Calculated properties

MACE-MPA-0 (machine-learned potential) gives ZrSiO4 (space group Cmmm) a G$_{H}$ of 116.7 GPa, an E$_{VRH}$ of 298.8 GPa, a ν (Hill average) of 0.280, a longitudinal wave velocity of the polycrystalline aggregate of 8.917 km/s, a transverse acoustic velocity v$_{T}$ in polycrystalline form of 4.926 km/s and an elastic-constant Debye temperature T$_{D}$ of 745.0 K. In experiments on ZrSiO4 (phase not stated), the shear modulus is 109 GPa (isotropic average) and the Poisson's ratio is 0.25 (298 K). In experiments on ZrSiO4 (zircon, I41/amd), the Young's modulus is 195 GPa (ceramic, 298 K, monolithic, average of four samples, flexure load-deflection) and the transverse speed of sound is 4.828 km/s (single crystal, 298 K, Hill average from single-crystal elastic constants, ultrasonic pulse). In experiments on ZrSiO4 (zircon, metamict), the longitudinal speed of sound is 8.308 km/s (single crystal, 298 K, metamict (radiation-damaged), Hill average from single-crystal elastic constants, ultrasonic pulse) and the Debye temperature is 607.5 K (single crystal, 298 K, from elastic constants, metamict (radiation-damaged), another sample, Hill average, ultrasonic pulse). PET-OMAD-S (machine-learned potential) predicts that HfTaMo$_{2}$ (space group P4/mmm) has a G$_{H}$ of 38.19 GPa, an E$_{VRH}$ of 106.6 GPa, an elastic stiffness coefficient c$_{11}$ of 246.2 GPa, an elastic stiffness coefficient c$_{12}$ of 141.1 GPa, an elastic stiffness coefficient c$_{13}$ of 134.6 GPa and an elastic stiffness coefficient c$_{33}$ of 231.3 GPa. SevenNet-l3i5 (machine-learned potential) predicts that Sc$_{5}$Al$_{2}$N$_{7}$ (space group C2/m) has a G$_{H}$ of 135.2 GPa and an E$_{VRH}$ of 331.9 GPa. PET-OMAD-S (machine-learned potential) predicts that Al3PAs2 (space group I-4m2) has a G$_{H}$ of 37.45 GPa, an E$_{VRH}$ of 95.77 GPa, an elastic stiffness coefficient c$_{11}$ of 130.8 GPa, an elastic stiffness coefficient c$_{12}$ of 30.88 GPa, an elastic stiffness coefficient c$_{13}$ of 55.27 GPa and an elastic stiffness coefficient c$_{33}$ of 104.8 GPa. SevenNet-l3i5 (machine-learned potential) gives Sr2MnVO6 (space group P4/mmm) a G$_{H}$ of 65.13 GPa, an E$_{VRH}$ of 168.1 GPa, an elastic stiffness coefficient c$_{11}$ of 225.6 GPa, an elastic stiffness coefficient c$_{12}$ of 83.01 GPa, an elastic stiffness coefficient c$_{13}$ of 107.2 GPa and an elastic stiffness coefficient c$_{33}$ of 162.3 GPa. PET-OMAD-S (machine-learned potential) predicts that Sc3GaAlN5 (space group Cm) has a G$_{H}$ of 136.9 GPa, an E$_{VRH}$ of 338.1 GPa, a ν (Hill average) of 0.235, a longitudinal wave velocity of the polycrystalline aggregate of 9.009 km/s, a transverse acoustic velocity v$_{T}$ in polycrystalline form of 5.304 km/s and an elastic-constant Debye temperature T$_{D}$ of 804.6 K. PET-OMat-S (machine-learned potential) gives Pd$_{2}$Ga (space group P-62m) a G$_{H}$ of 41.44 GPa, an E$_{VRH}$ of 113.4 GPa, an elastic stiffness coefficient c$_{11}$ of 208.8 GPa, an elastic stiffness coefficient c$_{12}$ of 138.2 GPa, an elastic stiffness coefficient c$_{13}$ of 119.5 GPa and an elastic stiffness coefficient c$_{33}$ of 151.5 GPa. DFT (PBEsol) predicts that Sn3N4 (space group I-43d) has a G$_{H}$ of 40.10 GPa, an E$_{VRH}$ of 102.4 GPa and an energy relative to the P63/m phase of 7.53 meV atom⁻¹. Measurements on Sn3N4 (γ, spinel, Fd-3m) find a shear modulus of 64 GPa (nanoindentation). revPBE predicts that wurtzite CdTe (space group P6$_{3}$mc) has a G$_{H}$ of 12.63 GPa, an E$_{VRH}$ of 33.44 GPa, an elastic stiffness coefficient c$_{11}$ of 49.84 GPa, an elastic stiffness coefficient c$_{12}$ of 25.45 GPa and an elastic stiffness coefficient c$_{13}$ of 19.49 GPa. Experimentally, CdTe (F-43m) has a shear modulus of 14.2 GPa. Experimentally, CdTe (zincblende, F-43m) has a Young's modulus of 37 GPa. PET-MAD-S 1.6 (machine-learned potential) predicts that LiCNS (space group P6$_{3}$mc) has a G$_{H}$ of 5.40 GPa, an E$_{VRH}$ of 14.66 GPa, an elastic stiffness coefficient c$_{11}$ of 17.94 GPa, an elastic stiffness coefficient c$_{12}$ of 10.62 GPa, an elastic stiffness coefficient c$_{13}$ of 12.31 GPa and an elastic stiffness coefficient c$_{33}$ of 72.60 GPa. DFT-LDA gives rutile SnO2 (space group P42/mnm) (started as rutile) a G$_{H}$ of 73.60 GPa, an E$_{VRH}$ of 195.4 GPa, an elastic stiffness coefficient c$_{11}$ of 208.4 GPa, an elastic stiffness coefficient c$_{12}$ of 174.0 GPa, an elastic stiffness coefficient c$_{13}$ of 144.6 GPa and an elastic stiffness coefficient c$_{33}$ of 400.0 GPa. When it is measured, the shear modulus is 101.8 GPa (cassiterite (rutile structure), 298 K, isotropic average), the Young's modulus is 233 GPa, the C11 is 261.7 GPa (single crystal), the C12 is 177.2 GPa (single crystal), the C13 is 155.5 GPa (single crystal) and the C33 is 449.6 GPa (single crystal). SevenNet-l3i5 (machine-learned potential) gives LaFe3Si2 (space group P6/mmm) a G$_{H}$ of 45.08 GPa, an E$_{VRH}$ of 121.8 GPa, an elastic stiffness coefficient c$_{11}$ of 204.6 GPa, an elastic stiffness coefficient c$_{12}$ of 124.7 GPa, an elastic stiffness coefficient c$_{13}$ of 109.4 GPa and an elastic stiffness coefficient c$_{33}$ of 152.5 GPa. DFT (PBEsol) predicts that Rb2PtH6 (space group Fm-3m) (on the lattice of Cs2PtH6) (remark: doubtful) has a G$_{H}$ of 5.94 GPa, an E$_{VRH}$ of 14.63 GPa, an elastic stiffness coefficient c$_{11}$ of 18.89 GPa, an elastic stiffness coefficient c$_{12}$ of 4.19 GPa, an elastic stiffness coefficient c$_{44}$ of 5.15 GPa and a ν (Hill average) of 0.232. DFT (PBEsol) predicts that Sn5C3 (space group P-43m) has a G$_{H}$ of 34.96 GPa, an E$_{VRH}$ of 92.81 GPa, an elastic stiffness coefficient c$_{11}$ of 127.2 GPa, an elastic stiffness coefficient c$_{12}$ of 70.84 GPa, an elastic stiffness coefficient c$_{44}$ of 40.40 GPa and a ν (Hill average) of 0.327. PET-OMat-S (machine-learned potential) predicts that Cu has a G$_{H}$ of 48.87 GPa, an E$_{VRH}$ of 131.8 GPa, a ν (Hill average) of 0.349, a longitudinal wave velocity of the polycrystalline aggregate of 4.846 km/s, a transverse acoustic velocity v$_{T}$ in polycrystalline form of 2.336 km/s and an elastic-constant Debye temperature T$_{D}$ of 343.6 K. Measurements on it find a shear modulus of 46 GPa (fcc), a Young's modulus of 125 GPa (annealed), a Poisson's ratio of 0.343 (annealed), a longitudinal speed of sound of 4660 m/s (ultrasonic), a transverse speed of sound of 2.33 km/s (293 K, ultrasonic) and a Debye temperature of 343 K (fcc). EAM (force field) predicts that β-NiAl has a G$_{H}$ of 67.58 GPa, an E$_{VRH}$ of 177.9 GPa, an elastic stiffness coefficient c$_{11}$ of 198.4 GPa, an elastic stiffness coefficient c$_{12}$ of 143.1 GPa and an elastic stiffness coefficient c$_{44}$ of 121.1 GPa. Measurements on it find a shear modulus of 70 GPa (single crystal, aggregate average of measured single-crystal constants), a Young's modulus of 190 GPa, a C11 of 204.6 GPa (single crystal), a C12 of 137 GPa and a C44 of 112.1 GPa (single crystal). PET-OMat-S (machine-learned potential) predicts that NiMo (space group P4/mmm) has a G$_{H}$ of 89.38 GPa, an E$_{VRH}$ of 237.3 GPa, an elastic stiffness coefficient c$_{11}$ of 403.1 GPa, an elastic stiffness coefficient c$_{12}$ of 102.2 GPa, an elastic stiffness coefficient c$_{13}$ of 194.8 GPa and an elastic stiffness coefficient c$_{33}$ of 275.1 GPa. DFT (PBEsol) predicts that ordered Cd$_{0.5}$Hg$_{0.5}$Se (space group P-4m2) has a G$_{H}$ of 14.79 GPa, an E$_{VRH}$ of 40.52 GPa, an elastic stiffness coefficient c$_{11}$ of 76.89 GPa, an elastic stiffness coefficient c$_{12}$ of 32.51 GPa, an elastic stiffness coefficient c$_{13}$ of 46.37 GPa and an elastic stiffness coefficient c$_{33}$ of 62.42 GPa. PET-MAD-S 1.6 (machine-learned potential) predicts that Ti3AlGe2 (space group P63/mmc) has a G$_{H}$ of 39.38 GPa, an E$_{VRH}$ of 104.8 GPa, an elastic stiffness coefficient c$_{11}$ of 119.6 GPa, an elastic stiffness coefficient c$_{12}$ of 88.28 GPa, an elastic stiffness coefficient c$_{13}$ of 92.14 GPa and an elastic stiffness coefficient c$_{33}$ of 153.3 GPa. PBE+D3 predicts that Cd2SSe (space group R3m) has a G$_{H}$ of 14.76 GPa, an E$_{VRH}$ of 40.75 GPa, an elastic stiffness coefficient c$_{11}$ of 82.20 GPa, an elastic stiffness coefficient c$_{12}$ of 47.03 GPa and an elastic stiffness coefficient c$_{13}$ of 41.95 GPa. MACE-MPA-0 (machine-learned potential) gives Pb$_{2}$LaNbO$_{6}$ (space group C2/m) a G$_{H}$ of 38.06 GPa, an E$_{VRH}$ of 101.0 GPa, a ν (Hill average) of 0.327, a longitudinal wave velocity of the polycrystalline aggregate of 4.369 km/s, a transverse acoustic velocity v$_{T}$ in polycrystalline form of 2.217 km/s and an elastic-constant Debye temperature T$_{D}$ of 294.1 K. DFT (PBEsol) gives ordered Sn$_{0.5}$Ge$_{0.5}$ (space group P6$_{3}$mc) a G$_{H}$ of 31.64 GPa, an E$_{VRH}$ of 79.18 GPa, an energy relative to the P-3m1 phase of -79.91 meV atom⁻¹, a ν (Hill average) of 0.251, an estimated Vickers hardness (empirical correlation) of 4.778 GPa and a longitudinal wave velocity of the polycrystalline aggregate of 4.133 km/s. SevenNet-0 (machine-learned potential) gives Zr$_{3}$Tl (space group Pm-3n) a G$_{H}$ of 14.08 GPa, an E$_{VRH}$ of 40.19 GPa, an elastic stiffness coefficient c$_{11}$ of 146.0 GPa, an elastic stiffness coefficient c$_{12}$ of 64.85 GPa, an elastic stiffness coefficient c$_{44}$ of 5.62 GPa and a ν (Hill average) of 0.427. DFT (PBEsol) predicts that TiSiO$_{4}$ (space group F-43m) has a G$_{H}$ of 25.68 GPa, an E$_{VRH}$ of 71.74 GPa, an elastic stiffness coefficient c$_{11}$ of 138.5 GPa, an elastic stiffness coefficient c$_{12}$ of 104.6 GPa and an elastic stiffness coefficient c$_{44}$ of 33.90 GPa. DFT (PBEsol) predicts that TiHfSi (space group P6$_{3}$/mmc) has a G$_{H}$ of 85.65 GPa, an E$_{VRH}$ of 215.6 GPa, an elastic stiffness coefficient c$_{11}$ of 272.0 GPa, an elastic stiffness coefficient c$_{12}$ of 108.6 GPa, an elastic stiffness coefficient c$_{13}$ of 83.96 GPa and an elastic stiffness coefficient c$_{33}$ of 246.4 GPa. EAM (force field) gives W a G$_{H}$ of 158.5 GPa, an E$_{VRH}$ of 405.9 GPa, an elastic stiffness coefficient c$_{11}$ of 514.8 GPa, an elastic stiffness coefficient c$_{12}$ of 204.8 GPa, an elastic stiffness coefficient c$_{44}$ of 160.9 GPa and a ν (Hill average) of 0.280. Experiment gives W (Im-3m) a shear modulus of 157 GPa (polycrystal, 298 K), a Young's modulus of 407 GPa (wire), a C11 of 501 GPa (bcc), a C12 of 203 GPa (cubic, single crystal, 298 K), a C44 of 151.4 GPa (bcc, single crystal, 298 K) and a Poisson's ratio of 0.28 (wire). PET-MAD-S 1.6 (machine-learned potential) predicts that In4GaAlSb6 (space group Cm) has a G$_{H}$ of 23.18 GPa, an E$_{VRH}$ of 59.27 GPa, a ν (Hill average) of 0.278, an estimated Vickers hardness (empirical correlation) of 3.501 GPa, a longitudinal wave velocity of the polycrystalline aggregate of 3.739 km/s and a transverse acoustic velocity v$_{T}$ in polycrystalline form of 2.072 km/s. MACE-MPA-0 (machine-learned potential) gives Mg$_{7}$Zr (space group Fm-3m) a G$_{H}$ of 20.22 GPa, an E$_{VRH}$ of 52.29 GPa, an elastic stiffness coefficient c$_{11}$ of 52.32 GPa, an elastic stiffness coefficient c$_{12}$ of 36.99 GPa, an elastic stiffness coefficient c$_{44}$ of 37.80 GPa and a ν (Hill average) of 0.293. EAM (force field) predicts that Co$_{2}$NiCu (space group P-6m2) has a G$_{H}$ of 65.94 GPa, an E$_{VRH}$ of 173.6 GPa, an elastic stiffness coefficient c$_{11}$ of 262.8 GPa, an elastic stiffness coefficient c$_{12}$ of 135.2 GPa, an elastic stiffness coefficient c$_{13}$ of 85.30 GPa and an elastic stiffness coefficient c$_{33}$ of 282.8 GPa. PET-MAD-S 1.6 (machine-learned potential) predicts that ordered In$_{0.75}$Ga$_{0.25}$As$_{0.25}$Sb$_{0.75}$ (space group Pmm2) has a G$_{H}$ of 23.98 GPa, an E$_{VRH}$ of 61.43 GPa, a ν (Hill average) of 0.281, an estimated Vickers hardness (empirical correlation) of 3.621 GPa, a longitudinal wave velocity of the polycrystalline aggregate of 3.751 km/s and a transverse acoustic velocity v$_{T}$ in polycrystalline form of 2.071 km/s. GFN1-xTB (tight binding) gives ordered PbS$_{0.2}$Te$_{0.8}$ (space group I4/mmm) a G$_{H}$ of 43.32 GPa, an E$_{VRH}$ of 112.5 GPa, an elastic stiffness coefficient c$_{11}$ of 140.3 GPa, an elastic stiffness coefficient c$_{12}$ of 118.6 GPa, an elastic stiffness coefficient c$_{13}$ of 3.75 GPa and an elastic stiffness coefficient c$_{33}$ of 306.8 GPa. PET-OMAD-S (machine-learned potential) gives LaSr$_{4}$ (space group R-3m) a G$_{H}$ of 6.84 GPa, an E$_{VRH}$ of 17.69 GPa, an elastic stiffness coefficient c$_{11}$ of 28.93 GPa, an elastic stiffness coefficient c$_{12}$ of 10.74 GPa, an elastic stiffness coefficient c$_{13}$ of 4.56 GPa and an elastic stiffness coefficient c$_{33}$ of 30.88 GPa.